* Fe<sub>4</sub>Co<sub>4</sub>SiGe<sub>3</sub> (P-1): DFT-HSE06 (remark: doubtful: the cells may be in different spin or electronic states, so their differences needn't come from the stated change) DOS near E<sub>F</sub> (about ±0.4 eV) 0.255 states/eV per atom, spin polarisation near the Fermi level -13.55 %
* Bi2Te3O10 (C2/c): DFT-HSE06 calculated direct band gap 4.088 eV
* C8H8I4 (P21/c), +1% uniaxial strain along [010]: DSH calculated direct band gap 4.614 eV
* Sr3MgFe2O9 (P3m1): DFT-HSE06 formation energy -2.1 eV per atom
* C<sub>4</sub>H<sub>7</sub>BrClNS<sub>2</sub> (Cc), 2 GPa: HSE06+D3 calculated direct band gap 3.601 eV
* Mg<sub>2</sub>ZnCdSeTe<sub>3</sub> (Pm): DFT-HSE06 calculated E<sub>g</sub> 2.3 eV
* cubic potassium hexachlorostannate, -1.5% strain applied along the [110] axis: PET-MAD-S 1.6 (machine-learned potential) atomic volume 28 Å³ per atom; vs experiment: unstrained K2SnCl6 (Fm-3m): volume 27.64 Å³/atom (diffraction)
* AuCu<sub>5</sub>Sn<sub>6</sub> (C2/m), shear strain of +4.5% between the [001] and [010] directions: PET-MAD-S 1.6 (machine-learned potential) ΔE vs. the undeformed cell 2.688 meV per atom, shear stress component 0.976 GPa